At the MS2 level, a 2D sheet of NiAsS₃ (same cell size and shape as NiPS₃) shows a largest local magnetic moment (spin contribution) of 1.445 μ_B. Experiment gives MgO2 (Pa-3) an optical gap of 4.41 eV (nanostructure, UV-Vis absorption). At the HSE06@PBE level, MgO2 (space group R-3m) shows a calculated smallest direct gap of 4.573 eV. At the r2SCAN level, Al₄P₂AsSb (space group Cm) (same cell size and shape as Ga₄P₂AsSb) shows a θ_D from elastic constants of 425.0 K. According to SevenNet-0 (machine-learned potential), InGa₂AlSb₄ (space group R3m) (uniaxially strained by +3% along [0001]) has an E_strain of 3.886 meV/atom and an axial stress under uniaxial loading (tensile positive) of 1.313 GPa. At the HSE06 level, Mo₄SSeTe₆ (space group P3m1) shows a calculated smallest direct gap of 0.615 eV. At the MACE-MPA-0+D3(BJ) (machine-learned potential) level, GaNbC2 (space group P63mc) (remark: without LO-TO splitting) shows a highest phonon wavenumber at q = 0 (without LO–TO splitting) of 486 cm^-1. When CoPd (alloy, Fm-3m) is measured, the ordered moment is 2 μB (for Co, neutron diffuse scattering). At the LAK level, CoPd (space group P3̄m1) shows a density of states N(E) averaged over approximately E_F ± 0.2 eV of 0.704 states/eV per atom, an avg. Fermi velocity v_F of 4.216 10⁵ m/s, a DOS spin polarization near E_F of -66.23 % and a largest local magnetic moment (spin contribution) of 2.115 μ_B. According to MACE-MPA-0 (machine-learned potential), MgZnO₂ (space group R3̄m) (biaxial ε_∥ = -0.5%, (0001) plane) has a lowest zone-centre optic mode frequency (negative when imaginary) of 153.4 cm^-1. According to PBEsol, Sb2POI (space group P4/nmm) has a ρ of 5.429 g/cm³, a mean nearest-neighbour distance of 2.581 Å, a lattice parameter along the a axis of 3.897 Å, a c-axis length of 16.81 Å and an avg. NN distance at the I site (9 neighbors) of 3.474 Å. At the PBEsol level, cubic PbTiO3 (space group Pm-3m) (started as Pm-3m) shows a total-energy difference E − E_P4mm of 18.23 meV/atom. Measurements on unstrained Ba2ZnN2 (I4/mmm) find a volume of 22.51 Å³/atom (diffraction). At the PBEsol level, Ba₂ZnN₂ (space group I4/mmm) (biaxial ε_∥ = -2%, (100) plane) shows a mean atomic volume of 21.3 Å³/atom. According to LAK, Sc₆NiTe₂ (space group P6̄2m) (uniaxially strained by -1.6% along [112̄0]) has a density of states N(E) averaged over approximately E_F ± 0.2 eV of 0.955 states/eV per atom.